| Formula | Space group | System | Theory | Remark | Result | experiment |
|---|---|---|---|---|---|---|
| Ta₅W₄C₁₀ | P1̄, no. 2 | (1 2 0) facet | r²SCAN | - | γ_surf 1.58 J m⁻² | - |
| Sc₄Hf₃N₈ | R3̄m, no. 166 | - | r²SCAN | - | total magnetic moment per atom 0.00 μ_B/atom | - |
| Er3SiSe2 | Immm | - | r²SCAN | - | bulk modulus 81 GPa | - |
| Hf₃GeO₈ | P4̄3m, no. 215 | (1 1 1) facet | r²SCAN | - | γ_surf 1.51 J m⁻² | - |
| ZrPd₃ | P6₃/mmc, no. 194 | - | r²SCAN | - | G 70 GPa; elastic modulus 186 GPa | - |
| ordered Hf₀.₅Ti₀.₅O₂ | P2/c, no. 13 | (0 2 1) facet | r²SCAN | - | γ_surf 1.43 J m⁻² | - |
| Cs₂SiP₂ | Ibam, no. 72 | - | r²SCAN | - | total magnetic moment per atom 0.00 μ_B/atom | - |
| ZnThN₂ | Pnma, no. 62 | (1 1 2) facet | r²SCAN | on (112), C next to Th, H to N | E_FS(CH₄ dissociation, adjacent fragments, r²SCAN) -0.53 eV | - |
| Ba₅Sc₂Sn₂O₁₁F₂ | I4/mmm, no. 139 | - | HSE06 | - | calculated minimum direct band gap 3.59 eV | - |
| Li₃Sc₂Ir₃ | P4/mmm, no. 123 | - | r²SCAN | - | calculated band gap 0.00 eV | - |
| Na₂HfTe₃ | R3̄, no. 148 | (21̄1̄3) facet | the study of adsorption in HSE06+D4 (starting from r²SCAN+rVV10's structures) | - | energy of adsorption of CO from the D4-corrected HSE06 hybrid functional -0.82 eV | - |
| rock-salt CdS | Fm-3m | - | r²SCANh | - | average volume per atom 20.2 Å^3/atom | CdS (F-43m): volume 24.81 Å³/atom (diffraction) |